{"formula": "CdHgTe₂", "sg": "P3m1", "case": "at 2 GPa", "xc": "PW91", "remark": "without LO-TO splitting", "top zone-centre optical mode [1/cm]": 154}
{"formula": "SnMoS₄", "sg": "P6̄m2", "case": "+0.75% biaxial strain in the (0001) plane", "xc": "PET-MAD-S 1.6+D3(BJ) (machine-learned potential)", "remark": "without LO-TO splitting", "top zone-centre optical mode [1/cm]": 408}
{"formula": "Na₃LiI₄", "sg": "R3̄m", "xc": "DFT-PBE", "remark": "without LO-TO splitting", "top zone-centre optical mode [1/cm]": 238}
{"formula": "AlGaN₂", "sg": "P3m1", "case": "-3% biaxial strain in the (11-20) plane", "xc": "DFT-r2SCAN", "remark": "without LO-TO splitting", "top zone-centre optical mode [1/cm]": 760}
{"formula": "AgI", "sg": "F-43m", "case": "+3% biaxial strain in the (001) plane, other dimensions held", "xc": "DFT-PBE", "remark": "without LO-TO splitting", "top zone-centre optical mode [1/cm]": 75, "experimental value": "AgI (P63mc): highest zone-centre phonon 112 cm⁻¹ (nanostructure, Raman scattering)"}
{"formula": "CuSbTe₂", "sg": "R3̄m", "xc": "PET-OMat-S (machine-learned potential)", "remark": "without LO-TO splitting", "top zone-centre optical mode [1/cm]": 145}
{"formula": "Hf5S9Se", "sg": "P3m1", "xc": "MACE-MPA-0+D3(BJ) (machine-learned potential)", "remark": "without LO-TO splitting", "top zone-centre optical mode [1/cm]": 332}
{"formula": "SnSe", "case": "2D slab, +4.8% biaxial strain in its plane", "xc": "DFT-r2SCAN", "remark": "without LO-TO splitting", "top zone-centre optical mode [1/cm]": 213}
{"formula": "CsCl-type CuZr", "case": "+3% biaxial strain in the (111) plane", "xc": "DFT-r2SCAN", "remark": "without LO-TO splitting", "top zone-centre optical mode [1/cm]": 176}
{"formula": "MgCdZnO3", "sg": "P3m1", "case": "+0.5% biaxial strain in the (0001) plane", "xc": "DFT-PBEsol", "remark": "without LO-TO splitting", "top zone-centre optical mode [1/cm]": 603}
{"formula": "NaTaO₂S", "sg": "P4/mmm", "xc": "PET-OMat-S (machine-learned potential)", "remark": "without LO-TO splitting", "top zone-centre optical mode [1/cm]": 484}
{"formula": "rock-salt TiC", "sg": "Fm-3m", "xc": "rev-vdW-DF2", "remark": "without LO-TO splitting", "top zone-centre optical mode [1/cm]": 521}